Simulation summary

[r²SCAN] CaAuP (Pnma, no. 62): atomic volume = 22.9 Å3/atom [experimental value: CaAuP (P63/mmc): volume 20.47 Å³/atom (diffraction)]